First-principles data

Q: What does r2SCAN meta-GGA give for LiAl2SiB3O10 (P-1, triclinic) (spin-unpolarized)?
A: The volume is 7.7 Å³ per atom.

Task: estimate the r2SCAN meta-GGA result for cesium zirconium aluminum antimonide (CsZr11Al3Sb2) (P4/mmm, tetragonal).
Answer: volume 25.0 Å³ per atom

Task: estimate the r2SCAN meta-GGA result for Co3Ni4ZnGa4 (P4/mmm).
Answer: volume 11.7 Å³ per atom

Q: What does r2SCAN meta-GGA give for Al23VTe13S23 (P1, triclinic)?
A: The volume is 26.2 Å³ per atom.

Q: What does r2SCAN+rVV10 give for Al6GeTcSi16O42(O2)3 (P1, triclinic)?
A: The volume is 12.0 Å³ per atom.

Q: What does r2SCAN+rVV10 give for potassium barium copper phosphide (KBa8Cu8P8) (P2/m, monoclinic)?
A: The volume is 24.6 Å³ per atom.

Q: What does r2SCAN meta-GGA give for Li2Sr2Mg2SiTe3 (P-3m1, trigonal)?
A: The volume is 28.2 Å³ per atom.

Task: estimate the r2SCAN meta-GGA result for Sr3Al2Si3O12 (Ia-3d).
Answer: volume 11.2 Å³ per atom
Experimentally, Sr3Al2Si3O12 (Ia-3d) has a volume of 10.96 Å³/atom (diffraction).

Q: What does r2SCAN meta-GGA give for 1T-Sc2CCl2?
A: The volume is 18.7 Å³ per atom.

Task: estimate the r2SCAN+rVV10 result for La3WO6Cl3 (P63/m, hexagonal).
Answer: volume 16.0 Å³ per atom
Experiment gives it a volume of 16.01 Å³/atom (295 K, diffraction).

Task: estimate the r2SCAN meta-GGA result for NiZn4 (Im-3m).
Answer: volume 16.3 Å³ per atom

Task: estimate the r2SCAN+rVV10 result for bismuth aluminum sulfide (BiAlS3) (P21/m, monoclinic).
Answer: volume 25.4 Å³ per atom

Task: estimate the r2SCAN+rVV10 result for Pr8O7Br8 (P-4m2, tetragonal).
Answer: volume 21.4 Å³ per atom

Task: estimate the r2SCAN meta-GGA result for VSbO5 (Pnna, orthorhombic).
Answer: volume 17.6 Å³ per atom

Q: What does r2SCAN meta-GGA give for Ni8AgBe3Si4 (Pm-3m)?
A: The volume is 10.4 Å³ per atom.

Q: What does r2SCAN meta-GGA give for Ru3B2 (P63/mmc)?
A: The volume is 10.8 Å³ per atom.

Q: What does HSE06 hybrid DFT give for orthorhombic MgSiN2 (Pna21, orthorhombic)?
A: The volume is 10.6 Å³ per atom.

Task: estimate the r2SCAN meta-GGA result for neodymium yttrium germanide (NdYGe2) (Pmn21, orthorhombic).
Answer: volume 23.9 Å³ per atom

Task: estimate the r2SCAN meta-GGA result for RuPdCu (R-3m).
Answer: volume 13.5 Å³ per atom

Task: estimate the r2SCAN meta-GGA result for ReOs3 intermetallic (P63/mmc, hexagonal).
Answer: volume 14.2 Å³ per atom

Task: estimate the r2SCAN meta-GGA result for KCr15S24 (P2/m).
Answer: volume 20.5 Å³ per atom

Q: What does r2SCAN meta-GGA give for vanadium nickel phosphide (VNiP) (Pnma, orthorhombic)?
A: The volume is 11.7 Å³ per atom.

Task: estimate the r2SCAN meta-GGA result for Zn5Te4Se (C2).
Answer: volume 27.3 Å³ per atom

Q: What does r2SCAN meta-GGA give for Ta5Ir31Pd4 intermetallic (P-6m2, hexagonal)?
A: The volume is 14.6 Å³ per atom.

Task: estimate the r2SCAN meta-GGA result for Ta5Si3B (P63/mcm, hexagonal).
Answer: volume 14.5 Å³ per atom

Q: What does r2SCAN meta-GGA give for Zr2MoSi2 (P4/mbm)?
A: The volume is 17.1 Å³ per atom.

Task: estimate the r2SCAN meta-GGA result for layered perovskite Sm2Ti2O7.
Answer: volume 12.1 Å³ per atom

Q: What does r2SCAN meta-GGA give for MgSc4(SH)2S6 (Imm2)?
A: The volume is 20.4 Å³ per atom.

Task: estimate the r2SCAN+rVV10 result for potassium platinum telluride (K2PtTe2) (Immm, orthorhombic).
Answer: volume 31.8 Å³ per atom

Task: estimate the r2SCAN+rVV10 result for KLa5Th2O2 (C2/m).
Answer: volume 28.4 Å³ per atom

Q: What does r2SCAN+rVV10 give for NaLa2CoZnB (P4/nmm, tetragonal)?
A: The volume is 23.4 Å³ per atom.

Task: estimate the r2SCAN meta-GGA result for Al2SbP (I-42d, tetragonal).
Answer: volume 24.5 Å³ per atom